Simulation summary

crystal & symmetry & system & functional & result & measured \\
\hline
9R-CsCoF$_3$ & - & - & r2SCAN+U & maximum atomic magnetic moment μ$_{max}$ 2.64 Bohr magnetons; J$_s$ 0.00 T; energy of the lowest non-ferromagnetic order relative to the ferromagnetic state -14 meV per magnetic atom & - \\
KBaW$_2$O$_3$N$_3$ & Cmc2$_1$ & - & r²SCAN & V/N 14.2 Å3/atom & - \\
RbPaF$_6$ & Fm$\bar{3}$m & - & r²SCAN & magnetic moment per atom 0.00 μB/atom & - \\
NaSi$_2$O$_4$(OH) & P1 & - & r²SCAN & ion-clamped dielectric constant (r²SCAN) 2.21 & - \\
Ca$_2$Ru$_3$CuGe$_4$ & P$\bar{4}$m2 & - & r²SCAN & magnetic moment per atom 0.00 μB/atom & - \\
CdCl2-type CoCl$_2$ & - & - & PBEsol+DMFT at 600 K & magnetic-ion contribution to the states at the poorer edge of that gap 92 % & - \\
Ba$_3$Hf$_2$GeO$_9$ & P$\bar{3}$m1 & - & r²SCAN & computed electronic band gap 4.62 eV & - \\
LaMnO$_3$ & C2/c & - & r2SCAN+U & maximum atomic magnetic moment μ$_{max}$ 3.46 Bohr magnetons; J$_s$ 0.77 T; magnitude of the spin polarisation P at the Fermi energy 100 %; energy of the lowest non-ferromagnetic order relative to the ferromagnetic state 101 meV per magnetic atom & LaMnO3 (Pnma): ordered moment = 3.87 μB (for Mn) \\
delafossite AgCoO$_2$ & R$\bar{3}$m & - & r2SCAN+rVV10 & density 7.67 g/cm3; ΔE vs. competing phases -106 meV atom⁻¹; cohesion energy 4.50 eV atom⁻¹ & - \\
PbBiO$_2$F & P2$_1$/m & temperature: 300 & PET-MAD, anharmonic (SCPH), on a structure that the potential relaxed and DFT didn't & MLIP-based SCPH lowest static phonon frequency of the superlattice at room temperature -32 cm^-1; static ω of the softest cell-doubling phonon (T = 300 K, SCPH, ML potential) -32 cm^-1; anharmonicity metric σ$_A$ (MLFF-based SCPH, T = 300 K) 0.36 & - \\
CsMn$_2$P$_2$ & I4/mmm & - & r2SCAN+rVV10 & magnetic moment per atom 0.00 μB/atom & - \\
Nb$_3$Au$_2$ & I4/mmm & - & PBE & magnetic moment per atom 0.00 μB/atom & - \\